DFT results

When B2 GaRu is calculated with LDA, the average volume per atom is 13.1 Å^3/atom. Experiment gives it a volume of 13.64 Å³/atom (diffraction).
We ran TPSS on tetragonal AlInSb2 (P-4m2, No. 115) ((001)-plane biaxial strain: -1.5%) and found that its average volume per atom is 32.2 Å^3/atom.